DFT results

formula & space group & system & theory & remark & result & expt. \\
\hline
rutile O₂Sn & #136 & - & PBE & - & computed lowest direct band-gap energy E_dir 0.631 eV & band gap 3.54 eV (rutile, 298 K, direct) \\
orthorhombic AsInPSb & #25 & (010) biaxial strain, ε = +0.75% & PBE & doubtful: the k-mesh, or the interpolation on it, may be too coarse & density of states within about 0.2 eV of the Fermi energy 0.259 states/eV per atom; ⟨vF⟩ 5.724 10⁵ m/s & - \\
orthorhombic HfO₄V & #59 & under 8 GPa pressure & LDA+U & - & volume 9.4 A^3/atom & - \\
MgZnO2 & P3m1 & -4.5% biaxial strain in the (0001) plane, other dimensions held & PBEsol & without LO-TO splitting & highest phonon wavenumber at q = 0 (without LO–TO splitting) 623 cm^-1 & - \\
tetragonal Al₂Cd & #139 & - & PET-OMAD-S (machine-learned potential) & - & volume 18.1 A^3/atom & - \\
hexagonal InLuPd & #189 & biaxially strained by +2% in the (0001) plane, cell otherwise fixed & r²SCAN & doubtful & strain energy 11.98 meV/atom & - \\
YSc2InN4 & R-3m & -1% biaxial strain in the (10-10) plane & PBEsol & - & ε⊥ (normal to the (101̄0) plane) 0.591 % & - \\
V10Sn3Si3 & P-62m & -3.6% biaxial strain in the (10-10) plane, other dimensions held & r²SCAN & - & density of states within about 0.4 eV of the Fermi energy 0.715 states/eV per atom; ⟨σ∥⟩ (tension positive) -15.88 GPa & - \\
orthorhombic C₄NbW₃ & #44 & (100) biaxial strain, ε = +3% & PBE & - & density of states within about 0.2 eV of the Fermi energy 0.388 states/eV per atom; strain energy 43.69 meV/atom; ⟨σ∥⟩ (tension positive) 20.98 GPa & - \\
monoclinic HfSi₄TiZr₂ & #6 & (001) biaxial strain, ε = +2% & PBE & - & density of states within about 0.2 eV of the Fermi energy 0.285 states/eV per atom; strain energy 10.65 meV/atom; ⟨σ∥⟩ (tension positive) 5.018 GPa & - \\
tetragonal ordered LiCl₀.₈Br₀.₂ & #139 & - & PBEsol & without LO-TO splitting & highest phonon wavenumber at q = 0 (without LO–TO splitting) 368 cm^-1 & LiCl0.8Br0.2 (alloy, Fm-3m): highest zone-centre phonon 189 cm⁻¹ (film, 295 K, far-infrared transmission minimum) \\
rhombohedral ordered W₀.₅Mo₀.₅S₂ & #160 & biaxially strained by +2.4% in the (0001) plane, cell otherwise fixed & PBE+D3(BJ) & - & computed Eg 0.49 eV & W0.5Mo0.5S2 (R3m): band gap 2.2 eV (nanostructure, 1 layer, 295 K, scanning tunnelling spectroscopy) \\
rhombohedral Ba₂CSi₃ & #155 & - & WC & doubtful: it includes the strain energy of another functional's geometry & formation energy per atom -0.07 eV per atom & - \\
rhombohedral HgNa₄P₂ & #166 & - & WC & - & formation energy per atom -0.38 eV per atom & - \\
δ2-MoN & - & (112̄0) biaxial strain, ε = +0.8% & PBE & - & density of states within about 0.2 eV of the Fermi energy 0.474 states/eV per atom; ⟨vF⟩ 6.909 10⁵ m/s & - \\
trigonal ordered Na₀.₅Li₀.₅S & #156 & - & PBEsol & - & computed lowest direct band-gap energy E_dir 1.157 eV & - \\